When a tungsten substitutional on niobium (W_Nb) in hexagonal Ta2NbN3 (P-6, no. 174) (on 1 of 6 sublattice sites) is calculated with PET-OMat-S (machine-learned potential), the substitution energy is 1.86 eV.

When the (11-20) facet of hexagonal TiAs (P63/mmc, no. 194) (9.0-Å-thick slab) is calculated with DFT (PBEsol), the workfunction is 4.27 eV.

We ran PET-MAD-S 1.6 (machine-learned potential) on orthorhombic Cd2HgF6 (Immm, no. 71) (remark: without LO-TO splitting) and found that its top zone-centre optical mode is 386 cm^-1.

When the (1 0 0) facet of stannite Cu2CdGeSe4 (I-42m, no. 121) (5.7-Å-thick slab) is calculated with DFT (r2SCAN), the calculated direct gap E_g,dir is 1.009 eV. In the lab, Cu2CdGeSe4 (I-42m) shows an optical gap of 1.2 eV (taken as a direct gap, at 300 K, from a Tauc plot of absorption, on a single crystal).

When orthorhombic CoPt2Ni2 (Imm2, no. 44) is calculated with EAM (force field), the K_0 is 198 GPa.

When monoclinic Sn3PbSi4C5Ge3 (Pm, no. 6) is calculated with MACE-MPA-0 (machine-learned potential), the heat of formation is 0.46 eV atom⁻¹.

When the (0 1 0) facet of orthorhombic TaAl (Cmmm, no. 65) (14.8-Å-thick slab) is calculated with DFT (PBE), the near-Fermi-level density of states (DOS, window half-width ≈ 0.2 eV) is 0.517 states/eV per atom.

When tetragonal LaAuAl3 (I4mm, no. 107) is calculated with DFT (PBE), the near-Fermi-level density of states (DOS, window half-width ≈ 0.4 eV) is 0.291 states/eV per atom.

When a hafnium substitutional on titanium (Hf_Ti) (site 1 of 2) in monoclinic Ti3CN2 (C2/m, no. 12) (on 1 of 15 sublattice sites) is calculated with vdW-DF-C09 (remark: doubtful: it includes the strain energy of another functional's geometry), the substitution energy is 0.33 eV.

We ran PET-OMat-S (machine-learned potential) on monoclinic Al2AsSb (Cm, no. 8) (remark: without LO-TO splitting) and found that its top zone-centre optical mode is 251 cm^-1.

When a neutral W vacancy in WRuSi (P31m) (27-atom cell, from the pure elements) is calculated with DFT (PBEsol), the E_f is 1.65 eV.

We ran r2SCAN+D3(BJ) on TiPtSe2Te2 (Pm) and found that its unit cell dimension a is 6.219 Å, its b-axis length is 3.742 Å, its unit-cell edge length c is 6.256 Å, its density ρ is 7.483 g cm⁻³, its average nearest-neighbour interatomic distance is 2.572 Å and its cell angle beta (conventional cell) is 90.03 °.

When a nanosheet of HfZr3Sn4S8Se8 is calculated with PET-MAD-S 1.6 (machine-learned potential), the E_mix (reference: HfSnS2Se2 and ZrSnS2Se2 sheets of the same type) is -0.411 meV/atom.

We ran DFT (PBE) on Rb at the K position in cubic dipotassium hexachlorotungstate (Fm-3m) (substituted fraction x = 1/8) (remark: doubtful) and found that its near-Fermi-level density of states (DOS, window half-width ≈ 0.4 eV) is 0.778 states/eV per atom.

We ran LAK on the (11-20) facet of trigonal InGaAsSb (P3m1, no. 156) (8.7-Å-thick slab) and found that its electron affinity is 3.73 eV.

When the (0 1 0) facet of monoclinic MgCd2ZnS4 (Cm, no. 8) (6.0-Å-thick slab) is calculated with DFT (PBEsol), the ionization potential (IP) is 6.18 eV.

We ran DFT (PBE) on the (110) surface of TiTaNbC3 (I4mm) (6.6 Å film) (remark: doubtful: it includes the strain energy of another functional's geometry) and found that its γ_surf is 1.51 J m⁻².

We ran DFT (PBEsol) on the (1 0 0) facet of PbFCl-type ZrOS (9.0-Å-thick slab) and found that its calculated energy band gap is 1.54 eV.

We ran SevenNet-0 (machine-learned potential) on MgTiO3 (R32) and found that its K_0 is 162 GPa. As measured, MgTiO3 (R-3) has a bulk modulus of 161 GPa (single crystal, high-pressure single-crystal X-ray diffraction).

When cubic AlGa3N4 (P-43m, no. 215) is calculated with PET-OMat-S (machine-learned potential), the Hill-averaged shear modulus G_H is 110.4 GPa, the Young's modulus E in the Hill approximation is 273.1 GPa, the elastic stiffness c11 is 263.3 GPa, the elastic stiffness c12 is 127.8 GPa, the elastic stiffness c44 is 153.1 GPa and the VRH Poisson's ratio is 0.237.

We ran HSE06@PBE on a sheet of Ga4TeSeS2 (Cm) (1 layer) (remark: doubtful) and found that its ionization potential (IP) is 5.95 eV.

When trigonal HfNbCN (P3m1, no. 156) is calculated with SevenNet-l3i5 (machine-learned potential), the K_0 is 295 GPa.

When a tin substitutional on bismuth (Sn_Bi) in a sheet of BiOBr (on 1 of 8 sublattice sites) is calculated with DFT (PBE) (remark: doubtful), the ionization potential (IP) is 6.52 eV.

When A15 Nb3Pt (Pm-3n) is calculated with DFT (PBEsol) (remark: doubtful), the near-Fermi-level density of states (DOS, window half-width ≈ 0.4 eV) is 1.028 states/eV per atom.